First-principles data

When AlNbTiLu (Pmm2) is calculated with GGA-PBE, the calculated band-gap energy is 0.0 eV.

When Cu3Au-type Rh3Hf (under 4 GPa) is calculated with GGA-PBE, the calculated band-gap energy is 0.0 eV. When Rh3Hf (Cu3Au type, Pm-3m) at ambient pressure is measured, the band gap is 0 eV (a metal, no gap).

We ran GW (G₀W₀@PBEsol) on In3AlP4 (P-43m) and found that its calculated band-gap energy is 1.7 eV. Measurements on In3AlP4 (alloy, P63mc) find a band gap of 2.05 eV (nanostructure, 300 K, cathodoluminescence).

When rutile (titanium(IV) oxide) is calculated with HSEsol, the calculated band-gap energy is 3.2 eV. As measured, TiO2 (P42/mnm) has a band gap of 3.05 eV (rutile, crystalline).

When Si3C5 (P-43m) (-2.25% biaxial strain in the (001) plane) is calculated with WC, the calculated band-gap energy is 1.0 eV.

When InGaN2 (R3m) is calculated with PBE+D3, the calculated band-gap energy is 0.2 eV. Measurements on In0.5Ga0.5N (alloy, wurtzite, P63mc) find a band gap of 1.75 eV (film, 295 K, optical absorption).

We ran HSE06@PBE on an isolated sheet of ordered Ta0.5Nb0.5SeSI2 (in-plane uniaxial ε = +0.75%, ⊥ shortest lattice translation) and found that its calculated band-gap energy is 2.2 eV.

When TiGe (F-43m) is calculated with HSE, the calculated band-gap energy is 0.6 eV.

We ran GGA-PBE on ordered In0.5Ga0.5AlO3 (R3) (uniaxial ε_[11-20] = +3%, ε_⊥ = 0) and found that its calculated band-gap energy is 2.6 eV.

We ran GGA-PBEsol on ordered Sc0.25In0.5Ga0.25N (Cm) (-1.5% equibiaxial strain in (001), other strain components zero) and found that its calculated band-gap energy is 1.0 eV.

When Mo2WTaP4 (Pmm2) is calculated with MS2, the calculated band-gap energy is 0.0 eV.

We ran GGA-PBE on ordered Na0.5Li0.5Ta0.5Nb0.5O3 (C2) and found that its calculated band-gap energy is 3.9 eV.